LaY in No. 187, under an applied pressure of 8 GPa
functional: PET-MAD-S 1.6 (machine-learned potential)
remark: without LO-TO splitting
highest phonon wavenumber at q = 0 (without LO–TO splitting): 132 cm-1

lead zirconium oxide in No. 99
functional: HSE06@PBE
computed bandgap: 3.20 eV

Li2CdTa2O7 in No. 139
functional: DFT-r2SCAN
formation enthalpy: -2.61 eV per atom

WNbO4 in No. 65, +4.5% equibiaxial strain in (001)
functional: DFT-PBE
DOS within ~0.2 eV of EF: 0.488 states/eV per atom

Tl2CrO2F in P-3m1
functional: PBE+U
a: 3.238 Å
c: 20.47 Å

Fe2Co3Ni3 in No. 115
functional: EAM (force field)
lowest ω_opt(Γ) (< 0 if imaginary): 146.8 cm-1

rock-salt LiCl in Fm-3m
functional: PET-MAD-S 1.6 (machine-learned potential)
remark: without LO-TO splitting
highest phonon wavenumber at q = 0 (without LO–TO splitting): 189 cm-1
experiment: LiCl (Fm-3m): highest zone-centre phonon = 201 cm⁻¹ (film, far-infrared transmission)

BaAlGa in No. 187
functional: DFT-PBEsol
DOS within ~0.2 eV of EF: 0.716 states/eV per atom
Fermi velocity averaged over the Fermi surface: 2.954 10⁵ m/s
modulus of rigidity (Hill average): 25.61 GPa
Young's modulus E in the Hill approximation: 63.27 GPa
C11: 82.93 GPa
C12: 33.19 GPa

Ge2MoCrTe6, two-dimensional crystal, +1% in-plane uniaxial strain perpendicular to the shortest lattice vector
functional: DFT-PBE
mean distance to the closest neighbouring atom: 2.624 Å
geometric thickness (center to center of the outermost atoms): 3.468 Å
minimum first-shell coordination distance d_min of Cr: 2.782 Å
maximum first-shell bond length around chromium: 2.790 Å
in-plane strain perpendicular to the loading direction: -0.237 %

Cd2ZnS2Se in Imm2
functional: vdW-DF-cx
mean atomic volume: 24.7 Å^3/atom

Bi5SbS9, sheet, +1% biaxial strain in its plane
functional: DFT-PBE
E(ε) − E(0): 1.314 meV per atom
mean in-plane stress (σxx + σyy)/2 (negative in compression): 0.850 N/m

LiCu4BiO4 in C2, -0.5% biaxial strain in the (001) plane
functional: MACE-MPA-0 (machine-learned potential)
E(ε) − E(0): 0.121 meV per atom
average in-plane normal stress (+ tensile, − compressive): -0.280 GPa

Zr2WVN4 in No. 8
functional: DFT-r2SCAN
DOS within ~0.2 eV of EF: 0.391 states/eV per atom

InHgO in No. 47, under an applied pressure of 15 GPa
functional: LAK
DOS within ~0.4 eV of EF: 0.336 states/eV per atom

CoNiGeSi in No. 4, -0.5% equibiaxial strain in (010)
functional: DFT-PBE
DOS within ~0.2 eV of EF: 0.471 states/eV per atom
E(ε) − E(0): 0.476 meV per atom
average in-plane normal stress (+ tensile, − compressive): -1.252 GPa

HfSi7C8 in No. 156
functional: GFN1-xTB (tight binding)
computed smallest valence-to-conduction band gap at the same k-point: 1.372 eV

IrSn2 in No. 225
functional: DFT-PBEsol
mass per unit volume: 11.15 g/cm^3
mean distance to the closest neighbouring atom: 2.749 Å
a: 6.349 Å
⟨dNN⟩ (Ir site, 8-fold coordination): 2.749 Å
experiment: a = 6.338 Å (fluorite type)

CdZn3S2Se2 in P3m1, at 8 GPa
functional: DFT-PBE
remark: doubtful
average high-frequency dielectric constant: 6.698

ZnSiTe3, two-dimensional crystal
functional: DFT (LDA)
lowest ω_opt(Γ) (< 0 if imaginary): 23.39 cm-1

Ga2AlAs3 in No. 119
functional: DFT-PBEsol
mean atomic volume: 22.8 Å^3/atom

MnFe2Co2 in Fmmm, +1.5% biaxial strain in the (001) plane
functional: DFT-PBEsol
remark: doubtful
E(ε) − E(0): 5.285 meV per atom

Cd6ZnS7 in No. 8
functional: Stillinger-Weber (force field)
lowest ω_opt(Γ) (< 0 if imaginary): 82.72 cm-1

ordered Sn0.5Si0.5O2 in No. 4
functional: MACE-MPA-0+D3(BJ) (machine-learned potential)
mean atomic volume: 14.8 Å^3/atom

ZrNiGe2Si2 in No. 22
functional: PET-OMat-S (machine-learned potential)
lowest ω_opt(Γ) (< 0 if imaginary): -65.06 cm-1